Computed values

lautite (CuAsS), (001) biaxial strain, ε = +1.5% by vdW-DF-cx → DOS within ~0.4 eV of E<sub>F</sub> 0.091 states/eV per atom
CoNi<sub>2</sub>Cu<sub>2</sub> in R3m, +1.5% biaxial strain in (0001), no Poisson relaxation by GGA-PBEsol → DOS within ~0.2 eV of E<sub>F</sub> 0.997 states/eV per atom, degree of spin polarisation around E<sub>F</sub> -52.78 %, largest atomic spin magnetic moment 1.688 μB, total energy per atom referenced to zero strain 7.155 meV atom⁻¹, half-trace of the in-plane stress tensor (compression negative) 6.775 GPa
CuCNTe in R3m by GGA-PBEsol → formation energy from the elements 0.4 eV per atom
Al<sub>4</sub>PAs<sub>3</sub> in R3m by PET-MAD-S 1.6 (machine-learned potential) → atomic volume 22 Å3/atom
cubic ZnS by GGA-PBEsol → atomic volume 19 Å3/atom [expt.: volume 19.84 Å³/atom (diffraction)]
CaBe<sub>2</sub>As<sub>2</sub> in P-3m1, -1% [0001] uniaxial strain by r²SCAN (remark: without LO-TO splitting) → ω<sub>max</sub>(Γ) 485 cm⁻¹
SiC in R3m by GGA-PBE → DOS within ~0.2 eV of E<sub>F</sub> 0.220 states/eV per atom
Pb2RuHfO6 in I4/m by GGA-PBE → DOS within ~0.2 eV of E<sub>F</sub> 0.292 states/eV per atom, degree of spin polarisation around E<sub>F</sub> -94.59 %, largest atomic spin magnetic moment 1.367 μB
VWMoSi<sub>6</sub> in Fmm2 by GGA-PBEsol → atomic volume 13 Å3/atom
Cd<sub>2</sub>Fe<sub>2</sub>OF<sub>6</sub> in Fd-3m by r²SCAN → largest atomic spin magnetic moment 3.730 μB
FeSe in R-3m, fixed MnSe cell by GGA-PBE → DOS within ~0.4 eV of E<sub>F</sub> 1.282 states/eV per atom, largest atomic spin magnetic moment 3.167 μB
HfSSe in P3m1 by PBE+D3(BJ) (remark: without LO-TO splitting) → ω<sub>max</sub>(Γ) 304 cm⁻¹
MgGaAlSe<sub>4</sub> in I-4 by r²SCAN+D4 → computed energy gap 3.0 eV
Na<sub>2</sub>Co<sub>4</sub>Zn<sub>2</sub>O<sub>7</sub> in P4<sub>2</sub>nm by r²SCAN → largest atomic spin magnetic moment 2.530 μB
InBi in F-43m by LAK (remark: doubtful) → DOS within ~0.2 eV of E<sub>F</sub> 0.031 states/eV per atom
MoSiC<sub>2</sub> in P3m1 by r²SCAN → formation energy from the elements 0.1 eV per atom
CuInW2O8 in P2 by GGA-PBEsol → atomic volume 11 Å3/atom [expt.: CuInW2O8 (C2/c): volume 11.68 Å³/atom (diffraction)]
HfZr<sub>2</sub>TiO<sub>8</sub> in C2/m by GGA-PBEsol → atomic volume 12 Å3/atom
Cd<sub>2</sub>HgS<sub>2</sub>Se in Imm2 by GGA-PBEsol → density ρ 6.019 g cm⁻³, mean NN distance 2.550 Å, a 4.199 Å, cell length b 12.59 Å, unit-cell parameter c 5.934 Å, mean distance between the mercury site and the 4 closest atoms 2.598 Å
SrTi<sub>2</sub>HfO<sub>6</sub> in P4/mmm by GGA-PBEsol → bulk modulus K 196 GPa
Ce3Sn in Pm-3m by GGA-PBE → lowest optical-branch frequency at the BZ center (negative for an imaginary mode) 88.40 cm⁻¹
Zn5Se2Te3 in I-4m2 by Stillinger-Weber (force field) (remark: without LO-TO splitting) → ω<sub>max</sub>(Γ) 310 cm⁻¹
MgCdZn<sub>2</sub>S<sub>4</sub> in Amm2, (010) biaxial strain, ε = +1.2% by PET-OMat-S (machine-learned potential) → atomic volume 23 Å3/atom
Sr<sub>2</sub>ZrRuO<sub>6</sub> in I4/m, (001) biaxial strain, ε = +1.2% by r²SCAN → atomic volume 13 Å3/atom